DFT results

alpha-AlLiO<sub>2</sub>, 1.5 GPa by DFT (PBE) → calculated band-gap energy 6.25 eV
Cu (space group Fm-3m), -1.5% biaxial strain in the (001) plane by DFT (LDA) → bulk resistivity × MFP, basal plane 6.293 10⁻¹⁶ Ω m², ρλ along the c-axis 6.176 10⁻¹⁶ Ω m², elastic strain energy 3.292 meV per atom, mean in-plane stress σ<sub>∥</sub> (positive = tensile) -3.135 GPa
ScInN2 (space group R3m), +2.25% uniaxial strain along [11-20] by DFT (PBEsol) → Voigt–Reuss–Hill shear modulus 45.74 GPa, aggregate Young's modulus Y (VRH) 123.5 GPa, elastic strain energy 3.000 meV per atom, uniaxial stress (tension positive) 2.928 GPa, Hill-averaged Poisson ratio 0.350
AuCu3-type Ga<sub>3</sub>Sc by DFT (PBEsol) → E<sub>form</sub> -0.55 eV per atom
Sn3SiC4 (space group P-43m) by PET-OMAD-S (machine-learned potential) → Voigt–Reuss–Hill shear modulus 87.88 GPa, aggregate Young's modulus Y (VRH) 220.0 GPa, highest Γ-point phonon frequency of the simulation cell 668.4 1/cm, mixing energy relative to SiC and SnC in the F-43m structure 66.52 meV per atom, Hill-averaged Poisson ratio 0.252, empirical-model Hv 13.27 GPa
antiperovskite AuK<sub>3</sub>O by DFT (r2SCAN) → calculated band-gap energy 0.71 eV
wurtzite CdS (space group P6<sub>3</sub>mc, no. 186), 1.5 GPa by DFT (PBEsol) → stiffness matrix element C13 53.05 GPa, stiffness matrix element C33 101.1 GPa, stiffness matrix element C44 13.98 GPa, Hill-averaged Poisson ratio 0.391, longitudinal wave velocity of the polycrystalline aggregate 4.265 km s⁻¹, transverse sound velocity v<sub>t</sub> of the polycrystalline aggregate 1.806 km s⁻¹ [experiment: CdS (P63mc) at ambient pressure: C13 = 47.9 GPa, C44 = 15 GPa, longitudinal speed of sound = 4.47 km/s; CdS (hexagonal, P63mc) at ambient pressure: C33 = 93.61 GPa (single crystal, 298 K), Poisson's ratio = 0.38 (polycrystal, 293 K); CdS (hexagonal, class 6mm, P63mc) at ambient pressure: transverse speed of sound = 1800 m/s (piezoelectrically stiffened shear mode v4D)]
orthorhombic Cu<sub>2</sub>TaTi (space group Pmmm, no. 47) by DFT (r2SCAN) → minimum optical phonon frequency ω<sub>min</sub> at the Γ point (imaginary modes negative) 116.5 1/cm
diamond cubic Sn, 6 GPa by PET-OMat-S (machine-learned potential) (remark: without LO-TO splitting) → ω<sub>max</sub>(Γ) 209 1/cm [experiment: Sn (diamond cubic (alpha-Sn), Fd-3m): highest zone-centre phonon = 198 cm⁻¹ (film, 300 K, Raman spectroscopy)]
rhombohedral HgBaO<sub>2</sub> (space group R-3m, no. 166), (0001) biaxial strain, ε<sub>∥</sub> = -1.5%, ε<sub>⊥</sub> = 0 by DFT (LDA) → elastic strain energy 3.753 meV per atom, mean in-plane stress σ<sub>∥</sub> (positive = tensile) -1.905 GPa
hexagonal Nb<sub>2</sub>VCN<sub>2</sub> (space group P-6m2, no. 187) by DFT (r2SCAN) → E<sub>form</sub> -0.92 eV per atom
trigonal WTaSi (space group P3m1, no. 156), cell parameters taken from TaNbSi by DFT (PBEsol) → average nearest-neighbor distance ⟨d<sub>NN</sub>⟩ 2.561 Å, average W-site bond length (6 nearest neighbors) 2.636 Å